Calculated properties

1. AlN (aluminum nitride), neutral Al vacancy, 36-atom cell: DFT (LDA) total magnetization of the cell 3 Bohr magnetons, largest local magnetic moment (spin contribution) 0.527 Bohr magnetons
2. Ga4AlIn3O12 [#146]: DFT-PBEsol (remark: doubtful: it includes the strain energy of another functional's geometry) energy of mixing ΔE_mix (reference states: GaAlO3 and GaInO3, both in space group R-3) 24.75 meV/atom
3. Sr2ZrPbO6 [#127]: vdW-DF-cx (remark: doubtful: it includes the strain energy of another functional's geometry) heat of formation -2.82 eV/atom
4. Zr2Au [#139]: PET-MAD-S 1.6 (machine-learned potential) (remark: doubtful: it relaxed to a cell whose proportions differ from the given one's by over 8%) volume per atom 21.1 Å3/atom [experiment: volume 20.52 Å³/atom (diffraction)]
5. CdP4 (cadmium tetraphosphide) [#14], (010)-oriented surface, 10.2 Å film: revPBE+D3(BJ) (remark: doubtful: the cells may differ in a second way, such as a distortion that only some of them made, so their differences needn't come from the stated change) CBM depth below vacuum 4.25 eV
6. Ti2TaWN2 [#99]: PET-MAD-S 1.6 (machine-learned potential) G_H 82.75 GPa, Hill-averaged Young's modulus 216.9 GPa, elastic constant C11 348.3 GPa, elastic constant C12 203.4 GPa, elastic constant C13 165.6 GPa, elastic constant C33 167.6 GPa
7. CrMoCN [#156]: DFT-PBE (remark: doubtful) Debye temperature (elastic) 846.9 K
8. WP (tungsten phosphide) [#187], (11-20)-oriented surface, 6.4 Å film: DFT (LDA) (remark: doubtful: it includes the strain energy of another functional's geometry) surface energy γ 2.76 J m-2
9. InCu3O2 [#166], (0001)-oriented surface, 13.0 Å film: DFT-PBEsol computed lowest direct bandgap 0.245 eV
10. Nb2WMo3 [#35]: DFT-PBEsol lattice parameter along the a axis 3.166 Å, unit-cell edge length b 4.501 Å, unit-cell edge length c 13.49 Å, calculated density 11.36 g cm⁻³, average nearest-neighbor distance 2.710 Å, separation of the closest pair of atoms 2.683 Å
11. MgZnTi2O6 [R3]: DFT-r2SCAN heat of formation -2.99 eV/atom
12. CdI2-type platinum diselenide, Cl-for-Se substitution, 1 in 18: DFT-PBE average DOS within approximately ±0.4 eV of the Fermi level 0.296 states/eV per atom
13. Sb2SeTe2 [#6]: MACE-MPA-0+D3(BJ) (machine-learned potential) G_H 16.66 GPa, Hill-averaged Young's modulus 42.79 GPa, ν_H 0.284
14. Na2LiTe3 [#63], (100)-oriented surface, 21.1 Å film: DFT-PBE average DOS within approximately ±0.2 eV of the Fermi level 0.376 states/eV per atom
15. Hf2Au [I4/mmm]: SevenNet-l3i5 (machine-learned potential) volume per atom 20.6 Å3/atom [experiment: volume 20.19 Å³/atom (diffraction)]
16. 3R-molybdenum(IV) sulfide, atomically thin sheet, 2 layers: DFT-PBEsol m_h* (harmonic average over directions) 1.084 m_e
17. Ag3In2BiO6 [#12]: DFT-PBEsol calculated density 7.568 g cm⁻³, average nearest-neighbor distance 2.104 Å, lattice parameter along the a axis 5.876 Å, unit-cell edge length b 10.18 Å, unit-cell edge length c 6.594 Å, lattice angle β of the conventional cell 107.4 deg
18. orthorhombic zinc germanium nitride [#33], (010)-oriented surface, 16.2 Å film: HSE06@PBE CBM depth below vacuum 4.12 eV
19. CsRbSb2O6 [#225]: DFT-HSE06 computed band gap E_g 0.00 eV
20. SnSi3 [Fmm2], (010) surface, 4.8 Å film, hydrogen-capped: DFT-PBEsol ionization energy 4.95 eV
21. Zr4Co7Si6 [#229], Hf-for-Zr substitution, 1 in 8: SevenNet-l3i5 (machine-learned potential) energy of substitution 0.01 eV
22. InGa2Sb3 [Cm], neutral Ga-on-Sb antisite (next to 2 Ga and 2 In), 30-atom cell: DFT-PBE (remark: doubtful) total magnetization of the cell 0.245 Bohr magnetons, largest local magnetic moment (spin contribution) 0.030 Bohr magnetons
23. AuAg [P-6m2], (11-20) surface, 7.3 Å film: PBEsol+D3(BJ) WF 4.80 eV
24. Mo4SSe7 [#8], atomically thin sheet, 1 layer: HSE06@PBE (remark: doubtful) ionization energy 5.36 eV
25. Pt6GeGa2 [P-6]: PET-MAD-S 1.6 (machine-learned potential) heat of formation -0.46 eV/atom
26. Sc3B5As8 [#6]: DFT-PBEsol lattice parameter along the a axis 5.648 Å, unit-cell edge length b 3.335 Å, unit-cell edge length c 14.11 Å
27. HfSnO4 [#65], (010)-oriented surface, 13.8 Å film: DFT-PBEsol CBM depth below vacuum 5.72 eV
28. chalcopyrite silver indium diselenide [#122], neutral Ag on the Se site, 32-atom cell: r2SCAN+rVV10 computed largest energy gap near the Fermi level 0.602 eV, computed gap between the highest occupied and lowest unoccupied levels 0.000 eV [experiment: undoped AgInSe2 (I-42d): band gap 1.2 eV]
29. In2Al5 [C2/m], (100) surface, 13.4 Å film: PET-OMat-S (machine-learned potential) surface energy γ 0.72 J m-2
30. CsNaAu2 [P4/mmm], (110) surface, 11.1 Å film: DFT-PBEsol average DOS within approximately ±0.2 eV of the Fermi level 0.090 states/eV per atom
31. BaAgBi [#194], (11-20)-oriented surface, 9.8 Å film: r2SCAN+D3(BJ) surface energy γ 0.80 J m-2
32. WN (tungsten mononitride) [#186], (10-10)-oriented surface, 7.5 Å film: AM05 (remark: doubtful: the cells may differ in a second way, such as a distortion that only some of them made, so their differences needn't come from the stated change) average DOS within approximately ±0.4 eV of the Fermi level 0.581 states/eV per atom